DFT results

## Li8HfO6 (space group R-3, No. 148), biaxial ε∥ = -1.5%, (0001) plane
DFT (PBEsol) results
E(ε) − E(0): 2.708 meV atom⁻¹
average in-plane normal stress (+ tensile, − compressive): -3.386 GPa

## AuScCl4 (space group C2/m, No. 12), under 3 GPa pressure
PET-MAD-S 1.6+D3(BJ) (machine-learned potential) results
mean atomic volume: 22.0 Å³ per atom

## Sn2GePb (space group R3m)
PET-MAD-S 1.6 (machine-learned potential) results
formation energy per atom: 0.11 eV/atom

## AuI, nanosheet
DFT (r2SCAN) results
remark: doubtful: it relaxed to a cell whose proportions differ from the given one's by over 8%
ionization energy: 5.16 eV

## orthorhombic Ca2Sn
DFT (r2SCAN) results
mean atomic volume: 32.1 Å³ per atom

## HInO2 (space group Pmn21, No. 31)
DFT (PBEsol) results
lattice parameter along the a axis: 3.293 Å
lattice parameter b: 4.555 Å
lattice parameter c: 5.294 Å
mass density: 6.182 g/cm³
mean nearest-neighbour (NN) spacing: 1.433 Å
lab value: a = 3.27, b = 4.56, c = 5.26 Å (diffraction, on the paper's own axes), density = 6.25 g/cm³ (X-ray density)

## pyrochlore Lu2Mn2O7
DFT (PBEsol) results
net magnetic moment μ: 0.55 μB per atom
lab value: saturation moment per atom = 0.4727 μB (powder, 5 K, magnetization versus field)

## L10-ordered MnGa
LDA (VWN) results
average DOS within approximately ±0.2 eV of the Fermi level: 0.514 states/eV per atom
average Fermi velocity: 4.736 10⁵ m/s
spin polarization near EF: -28.77 %
max. atomic spin moment ms: 2.426 Bohr magnetons